Task: estimate the PBE0 result for NaBiTi2O6 (C2/m).
Answer: calculated band gap 4.80 eV
As measured, Na0.5Bi0.5TiO3 (alloy, R3c) has an optical gap of 3.03 eV (ceramic, direct-gap Tauc plot, UV-visible Tauc plot).

Task: estimate the GGA-PBEsol result for the (110) surface of Cd2V2O7 (C2/m) (10.9 Å film).
Answer: calculated band gap 2.60 eV

Q: What does HSE06@PBE give for an isolated sheet of monoclinic ordered InSbSe1.5Te1.5 (Cm) (thickness 1 layer)?
A: The calculated band gap is 0.93 eV.

Task: estimate the PBE+D3(BJ) result for the rhombohedral ordered In0.5Al0.5P0.5As0.5(11-20) surface (R3m) (slab thickness = 6.2 Å).
Answer: calculated band gap 0.52 eV

Task: estimate the HSE result for Na2Zn3Te4 (P-43m).
Answer: calculated band gap 1.86 eV

Q: What does PBEsol+D3(BJ) give for the (11-20) surface of RbLaF4 (R-3m) (4.2 Å film)?
A: The calculated band gap is 6.41 eV.

Task: estimate the LDA result for a slab cut parallel to the (001) plane of TiSi (t ≈ 10 Å, outermost Si atoms replaced with Al).
Answer: calculated band gap 0.00 eV

Task: estimate the HSE06@PBE result for the cubic Li2O(111) surface (Fm-3m) (slab thickness = 5.3 Å).
Answer: calculated band gap 4.18 eV
Experimentally, bulk Li2O (Fm-3m) has a band gap of 8.0 eV (single crystal).

Task: estimate the PBEsol+D3 result for an isolated sheet of 1T-SnSSe (4L).
Answer: calculated band gap 0.60 eV
As measured, SnSSe (alloy, P-3m1) has a band gap of 1.59 eV (nanostructure, diffuse reflectance).

Task: estimate the HSE06@PBE result for monoclinic CdMg5O6 (C2/m).
Answer: calculated band gap 4.42 eV

Task: estimate the LDA (VWN) result for the fcc Au(111) surface (slab thickness = 14.2 Å).
Answer: calculated band gap 0.00 eV
Measurements on bulk Au (Fm-3m) find a band gap of 0 eV (a metal, no gap).

Task: estimate the HSE06@PBE result for tetragonal ordered Mo0.75W0.25S3 (P4).
Answer: calculated band gap 1.47 eV